Compound	Symmetry	Theory	K0 [GPa]	observed
Cs6K3AlSb4	P63/mmc	r²SCAN+rVV10	16	-
Sr7CuZr8B16O48	P1	DFT-PBEsol	97	-
TaSb3O8	Pc	DFT-r2SCAN	91	-
Fe5Ga3Sn2	Cmcm	DFT-r2SCAN	96	-
ikunolite (Bi4S3)	-	r²SCAN+rVV10	37	-
Gd2Mo2O7	I41/a	r²SCAN+U	194	Gd2Mo2O7 (Fd-3m): bulk modulus 151.8 GPa (powder, 295 K, synchrotron XRD in a diamond anvil cell)
TiMg4N4	P-1	r²SCAN+rVV10	134	-
BaW2O6	C2/m	DFT-r2SCAN	104	-
Sc5AsSe4	Immm	r²SCAN+rVV10	91	-
rock-salt thorium mononitride	-	DFT-PBEsol	193	bulk modulus 175 GPa (298 K)
CdCa2As2	Cmc21	r²SCAN+rVV10	48	-
PtBaGe	P213	DFT-r2SCAN	73	-